Computed values

Formula & Space group & Method & Result & measured \\
\hline
orthorhombic Cu$_{3}$O$_{2}$(PO$_{4}$) & Cmc2$_{1}$ & DFT-r2SCAN & modulus of rigidity 36.9 GPa; Young's modulus 90.8 GPa; lateral contraction ratio ν 0.23; density ρ 4.58 g/cm³; inverse volume compressibility 44.5 GPa; A$_{U}$ 1.6 & - \\
monoclinic Ba$_{5}$SiO$_{4}$Cl$_{6}$ & C2/c & DFT-r2SCAN & minimum silicon–oxygen bond distance d$_{min}$ 1.63 Å; minimum barium–oxygen bond distance d$_{min}$ 2.59 Å; minimum barium–chlorine bond distance d$_{min}$ 3.03 Å & - \\
L21 NdAg2In & - & DFT-r2SCAN & bulk modulus 79 GPa & - \\
triclinic C$_{36}$H$_{30}$Br$_{2}$MnO$_{2}$P$_{2}$ & P1 & r²SCAN+rVV10 & total magnetic moment per atom 0.07 μB/atom & - \\
KYSnSe4 & P21, no. 4 & r²SCAN+rVV10 & occupation n_3p per K atom 6.0; centroid of the occupied K 3p PDOS (E$_{VBM}$ = 0) -13.33 eV; occupation n_4d per Y atom 1.7; occupation n_5s per Sn atom 1.2; centroid of the occupied Sn 5s PDOS (E$_{VBM}$ = 0) -7.89 eV; occupation n_5p per Sn atom 2.1 & - \\
orthorhombic NbFeCo & Imma & DFT-r2SCAN & total magnetic moment per atom 1.46 μB/atom & - \\
tetragonal V$_{5}$IrPt$_{4}$ & P4/mmm & DFT-r2SCAN & ⟨q$_{Bader}$⟩(V) 1.13 e; ⟨q$_{Bader}$⟩(Ir) -1.20 e; ⟨q$_{Bader}$⟩(Pt) -1.11 e & - \\
orthorhombic Hf$_{3}$Co$_{2}$Ni & Cmmm & DFT-r2SCAN & N_5d(E$_{F}$) of Hf in states/(eV·Hf atom) 0.65; N_3d(E$_{F}$) of Co in states/(eV·Co atom) 0.24; N_3d(E$_{F}$) of Ni in states/(eV·Ni atom) 0.63 & - \\
orthorhombic YCuSnSeS$_{2}$ & Cmcm & r²SCAN shifted to the HSE06 gap & refractive index n along [100] at λ = 589 nm 3.64; real part of the refractive index for E ∥ b at 589 nm 3.52; refractive index along the c axis at 589 nm 3.21 & - \\
tetragonal LiYCl$_{4}$ & I4$_{1}$/a & DFT-HSE06 & calculated band-gap energy 5.94 eV & - \\
CsAg2CeCl6 & R-3, no. 148 & r²SCAN+U shifted to the HSE06 gap & n(0) 1.62; optical permittivity ε$_{opt}$ 2.61; n(589 nm) 1.63; birefringence in the long-wavelength limit 0.018; birefringence value (Δn) at λ = 589 nm 0.020; V$_{d}$ 51 & - \\
triclinic Ba$_{2}$CeWO$_{6}$ & P$\bar{1}$ & r²SCAN+U & zz component of the Ba electric-field-gradient tensor in its principal axis system -3.67 ×10²¹ V/m²; asymmetry parameter of the electric field gradient at Ba 0.70; Ba quadrupolar coupling constant C$_{Q}$ (absolute value) 20.9 MHz; highest nuclear quadrupole resonance frequency of barium 11.3 MHz; zz component of the W electric-field-gradient tensor in its principal axis system 8.35 ×10²¹ V/m²; asymmetry parameter of the electric field gradient at W 0.23 & - \\
Sm3Os2O10 & P-1 & DFT-r2SCAN & magnitude of the Os spin magnetic moment with spin-orbit coupling, excluding 4f moments 0.49 μB & - \\
monoclinic NaBiP$_{4}$O$_{12}$ & P2$_{1}$/c & DFT-r2SCAN & occupation n_6s per Bi atom 1.9; centroid of the occupied Bi 6s PDOS (E$_{VBM}$ = 0) -7.13 eV; occupation n_6p per Bi atom 1.1; centroid of the occupied Bi 6p PDOS (E$_{VBM}$ = 0) -4.61 eV; occupation n_3p per P atom 1.1; centroid of the occupied P 3p PDOS (E$_{VBM}$ = 0) -5.63 eV & - \\
trigonal PdAuSn$_{2}$ & P$\bar{3}$m1 & DFT-r2SCAN & ρλ along the worst axis 12.8 ×10⁻¹⁶ Ω m² & - \\
tetragonal La$_{2}$Au$_{3}$Zn$_{4}$Ge & P$\bar{4}$m2 & DFT-r2SCAN & unscreened plasma energy of the conduction electrons 4.25 eV; smallest principal Drude plasma energy ħω_p 2.39 eV; lowest plasmon frequency 12.15 eV; plasmonic quality factor −ε$_{1}$/ε$_{2}$ at 633 nm 0.48; solar absorptance of an opaque sample 35 %; T$_{lum}$ (film thickness 10 nm) 27 % & - \\
monoclinic C$_{10}$H$_{14}$NO$_{5}$P & P2$_{1}$ & r²SCAN+rVV10 shifted to the HSE06 gap & real part of the refractive index for E ∥ b at 589 nm 1.63; RI (589 nm, ⊥ bc plane) 1.68; refractive index along the c axis at 589 nm 1.74 & - \\
orthorhombic IrPtZnGa & Pmmm & DFT-r2SCAN & bulk modulus 220 GPa & - \\
tetragonal La$_{3}$Cu$_{4}$Sb$_{4}$O$_{2}$ & I4/mmm & DFT-r2SCAN & zz component of the Cu electric-field-gradient tensor in its principal axis system -2.70 ×10²¹ V/m²; asymmetry parameter of the electric field gradient at Cu 0.59; Cu quadrupolar coupling constant C$_{Q}$ (absolute value) 14.3 MHz; highest nuclear quadrupole resonance frequency of copper 7.58 MHz; zz component of the O electric-field-gradient tensor in its principal axis system 0.01 ×10²¹ V/m² & - \\
monoclinic CsMo$_{3}$O$_{9}$ & C2/m & r²SCAN+U & mean atomic volume 15.6 A^3/atom & volume 15.06 Å³/atom (diffraction) \\
orthorhombic MgNi$_{6}$Ga$_{5}$ & Cmmm & DFT-r2SCAN & N_3d(E$_{F}$) of Ni in states/(eV·Ni atom) 0.52; N_4s(E$_{F}$) of Ga in states/(eV·Ga atom) 0.049; N_4p(E$_{F}$) of Ga in states/(eV·Ga atom) 0.26 & - \\
tetragonal HfTi$_{3}$Zn$_{2}$ & P4mm & DFT-r2SCAN & occupation n_5d per Hf atom 3.3; occupied Hf 5d band center relative to the Fermi level -1.78 eV; occupation n_3d per Ti atom 3.0; occupied Ti 3d band center relative to the Fermi level -1.36 eV; occupation n_3d per Zn atom 9.9; occupied Zn 3d band center relative to the Fermi level -7.32 eV & - \\
trigonal Pd$_{3}$P$_{2}$S$_{8}$ & P$\bar{3}$m1 & r²SCAN+rVV10 & conduction-band effective mass 1.30 m0 & - \\
tetragonal YZnGe$_{2}$ & I4/mmm & DFT-r2SCAN & ρλ along the worst axis 24.5 ×10⁻¹⁶ Ω m² & - \\